1. CuNiSr2P2 (P-6m2, no. 187): WC electronic density of states near the Fermi level (within about 0.2 eV) 0.400 states/eV per atom
2. Na3ScP2O8 (C2/m): r2SCAN meta-GGA (remark: doubtful) CBM effective mass 3.04 m_0
3. pyrite platinum diphosphide: r2SCAN meta-GGA average volume per atom 15.6 Å3/atom [experiment: volume 15.40 Å³/atom (diffraction)]
4. Ba2ZrTiN4 (P4mm): MACE-MPA-0 (machine-learned potential) (remark: without LO-TO splitting) highest optical phonon frequency at Γ 722 cm^-1
5. AuPd2V (P4/mmm, no. 123): BLYP average volume per atom 16.4 Å3/atom
6. RuSnGe (F-43m, no. 216): AM05 lowest zone-centre optic mode frequency (negative when imaginary) 134.6 cm^-1
7. In2Cd3O6 (R3m, no. 160): r²SCAN+D3(BJ)-ATM average volume per atom 14.9 Å3/atom
8. Sn4S2Se5Te (P3m1): r2SCAN meta-GGA (remark: doubtful: it includes the strain energy of another functional's geometry) formation energy -0.38 eV per atom
9. PbRb2Sb2 (Ibam, no. 72): HSE06 hybrid DFT (remark: without LO-TO splitting) highest optical phonon frequency at Γ 153 cm^-1
10. MgZnO2 (Pmn21): DFT-LDA (remark: doubtful: it includes the strain energy of another functional's geometry) formation energy -2.28 eV per atom
11. InNaBa2 (Fm-3m, no. 225): GGA-PBEsol electronic density of states near the Fermi level (within about 0.2 eV) 1.008 states/eV per atom, average Fermi velocity 2.721 10⁵ m/s
12. Al4InSb4P (Cm, no. 8): r2SCAN meta-GGA maximum phonon frequency at Γ (simulation cell) 392.0 cm^-1, enthalpy of mixing ΔH_mix from the Cm end members InAl4Sb5 and InAl4P5 28.32 meV/atom